DFT results

r2SCAN+rVV10 run on ordered Hf₀.₅Zr₀.₅Se₂ (C2/m), 2D slab, 1 monolayer finished: electron affinity (EA) = 5.13 eV
rev-vdW-DF2 run on 2H-tungsten disulphide, 2D slab, 4 monolayers finished: electron affinity (EA) = 4.26 eV; vs lab value: WS2 (R3m): electron affinity = 3.62 eV (film, 1 layer, inverse photoemission with UPS)
PBEsol+D3(BJ) run on Mg5ZnO6 (Cmmm), (010) surface, 19.0 Å film finished: electron affinity (EA) = 1.86 eV
DFT (r2SCAN) run on Ge₂BiSbTe₅ (Cm), (010) slab, 9.1-Å-thick slab finished: electron affinity (EA) = 4.50 eV